Simulation summary

When MnCr2Co6Ge3 (C2/m) is calculated with PET-OMat-S (machine-learned potential), the B_0 is 191 GPa.
We ran MACE-MPA-0 (machine-learned potential) on MnPt2Ni9 (P-3m1) and found that its B_0 is 205 GPa.
We ran PET-MAD-S 1.6 (machine-learned potential) on Y2Ir3Ga (P6_3/mmc) and found that its B_0 is 158 GPa.
We ran Stillinger-Weber (force field) on ordered Cd0.25Zn0.75Se0.5Te0.5 (P3m1) and found that its B_0 is 66 GPa.
We ran MACE-MPA-0+D3(BJ) (machine-learned potential) on Si7C2Ge5 (C2) and found that its B_0 is 97 GPa.
We ran GGA-PBEsol on Mg2Au4AgAl (R-3m) and found that its B_0 is 116 GPa.
When FrSnTe3 (P-1) is calculated with GGA-PBEsol (remark: doubtful: it relaxed to a cell whose proportions differ from the given one's by over 8%), the B_0 is 11 GPa.
We ran PET-MAD-S 1.6 (machine-learned potential) on BiSb3Te6 (P2_1/m) and found that its B_0 is 19 GPa. Experiment gives BiSb3Te6 (alloy, R-3m) a bulk modulus of 39 GPa (ultrasonic pulse-echo).
When CaPdNiP2 (I-4m2) is calculated with GGA-PBEsol, the B_0 is 129 GPa.
When AgCu9 (C2/m) is calculated with EAM (force field), the B_0 is 141 GPa.
When RhCuAg7 (Imm2) is calculated with GGA-PBEsol, the B_0 is 135 GPa.
When Co3Ag2 (P3m1) is calculated with EAM (force field), the B_0 is 145 GPa.
We ran GGA-PBEsol on Hf2PdCu2 (P4/mbm) and found that its B_0 is 161 GPa.
When MgZr4Cu (P4/mmm) is calculated with GGA-PBEsol, the B_0 is 83 GPa.
We ran rVV10 on SbSeCl (P2_1/m) and found that its B_0 is 24 GPa.
When Zr2MoSi2 (P4/mbm) is calculated with PET-MAD-S 1.6 (machine-learned potential), the B_0 is 157 GPa.
When Ag5Te2S (C2/c) is calculated with PET-OMAD-S (machine-learned potential), the B_0 is 35 GPa.
We ran MACE-MPA-0 (machine-learned potential) on ordered Al0.75Ga0.25BiS2 (P-1) and found that its B_0 is 77 GPa.
When Mg7Zn2Al2 (C2/m) is calculated with MACE-MPA-0 (machine-learned potential), the B_0 is 45 GPa.
When MgZr2Pt (P4mm) is calculated with EAM (force field), the B_0 is 109 GPa.
We ran r²SCAN on LiCdInSe3 (P1) and found that its B_0 is 38 GPa.
When CaZrO3 (calcium zirconate) (Cmcm) is calculated with rigid-ion Morse (force field), the B_0 is 157 GPa. In experiments on CaZrO3 (Pnma), the bulk modulus is 154 GPa (high-pressure diffraction).
We ran HSE on Ba2SrCu3As3 (R32) and found that its B_0 is 55 GPa.
When K2Zn2ScInCl12 (C2) is calculated with PET-MAD-S 1.6 (machine-learned potential), the B_0 is 20 GPa.